Computed values

Al3PSb2 (I-4m2) was studied in SevenNet-0 (machine-learned potential), where its average volume per atom equals 26 Å³/atom.
HfCoNiSi2 (I-4m2) (+0.75% biaxial strain in the (100) plane) was studied in PBEsol, where its magnetization M equals 0.1 Bohr magnetons per atom.
Within SevenNet-0 (machine-learned potential), Zr2Zn (I4/mmm) (remark: without LO-TO splitting) is found to have a maximum zone-center phonon frequency (no LO-TO splitting) of 152 cm⁻¹.
Within PBEsol+D3, AuNaClI (Pmm2) is found to have an orientationally averaged effective hole mass (harmonic average) of 1.162 m_e.
Within LDA, SnGeO2 (Cm) (remark: doubtful: it includes the strain energy of another functional's geometry) is found to have an E_f of -1.3 eV per atom.
VMnBa2O6 (Pmm2) (biaxial ε_∥ = +3%, (001) plane) was studied in CHGNet 0.3.0 (machine-learned potential), where its elastic strain energy equals 10.36 meV/atom and its average in-plane normal stress (+ tensile, − compressive) equals 4.009 GPa.
Within PET-OMAD-S (machine-learned potential), Mo3TiCN3 (P3m1) (biaxial ε_∥ = -1.6%, (0001) plane) is found to have an elastic strain energy of 9.846 meV/atom and an average in-plane normal stress (+ tensile, − compressive) of -10.36 GPa.
NbTaAg2O6 (R3) was studied in PBE, where its average volume per atom equals 13 Å³/atom.
Within PBE, Ti2LaKO6 (Amm2) is found to have a theoretical smallest direct gap of 2.457 eV.
CrNbCN (P3m1) was studied in MACE-MPA-0 (machine-learned potential), where its C44 equals 119.5 GPa, its ν_VRH equals 0.302, its polycrystalline longitudinal sound velocity equals 7.438 km s⁻¹, its aggregate shear-wave velocity V_S equals 3.963 km s⁻¹ and its θ_D from elastic constants equals 616.5 K.
Within revPBE, NiCo3SiGe (Pm) is found to have a magnetization M of 0.3 Bohr magnetons per atom.
YLaO3 (P3m1) (biaxial ε_∥ = +1.5%, (10-10) plane) was studied in r²SCAN, where its average volume per atom equals 15 Å³/atom.
Within PBEsol, Mg6ZnS7 (R-3m) (-2.25% biaxial strain in the (0001) plane) (remark: doubtful) is found to have an orientationally averaged effective hole mass (harmonic average) of 0.948 m_e.
Within EAM (force field), C15b Ni5Zr (biaxial ε_∥ = -1.2%, (111) plane) is found to have an elastic strain energy of 2.939 meV/atom and an average in-plane normal stress (+ tensile, − compressive) of -3.361 GPa.
Within MACE-MPA-0 (machine-learned potential), Zr3La4O12 (R-3) is found to have a C44 of 70.78 GPa, a ν_VRH of 0.288, a polycrystalline longitudinal sound velocity of 5.964 km s⁻¹, an aggregate shear-wave velocity V_S of 3.252 km s⁻¹ and a θ_D from elastic constants of 447.0 K.
Within PET-OMAD-S (machine-learned potential), Sn4Ge3Si5 (Cm) ((010) plane strained biaxially by +2%, remaining dimensions unchanged) is found to have an elastic strain energy of 8.398 meV/atom and an average in-plane normal stress (+ tensile, − compressive) of 2.330 GPa.
Al2PAs (P3m1) (in the Ga2PAs lattice) was studied in r²SCAN, where its theoretical smallest direct gap equals 2.488 eV.
Within r²SCAN, SnSiGe2 (Pmm2) (biaxial ε_∥ = -1%, (010) plane) is found to have an elastic strain energy of 2.642 meV/atom and an average in-plane normal stress (+ tensile, − compressive) of -1.574 GPa.
ZrSiO4 (F-43m) ((110) plane strained biaxially by -1.5%, remaining dimensions unchanged) was studied in r²SCAN, where its theoretical energy band gap equals 5.5 eV. Experiment gives unstrained ZrSiO4 (phase not stated) a band gap of 6.5 eV (approximate).
Ta4GeC3 (P-43m) was studied in MACE-MPA-0 (machine-learned potential), where its E_f equals 0.2 eV per atom.
rock-salt BaSe (Fm-3m) (+2.4% biaxial strain in the (001) plane) was studied in PBEsol (remark: without LO-TO splitting), where its maximum zone-center phonon frequency (no LO-TO splitting) equals 117 cm⁻¹. When unstrained BaSe (Fm-3m) is measured, the highest zone-centre phonon is 100 cm⁻¹ (infrared reflection TO mode).
SnZn3Zr4O12 (Im-3) was studied in MACE-MPA-0 (machine-learned potential), where its average volume per atom equals 13 Å³/atom.
Within MACE-MPA-0 (machine-learned potential), MoWCr2N4 (P3m1) (9% unlike-species pairs, P3m1 ordering) is found to have an average volume per atom of 9 Å³/atom.
Na3V2NiO6 (P-1) was studied in PBE+U, where its average volume per atom equals 11 Å³/atom.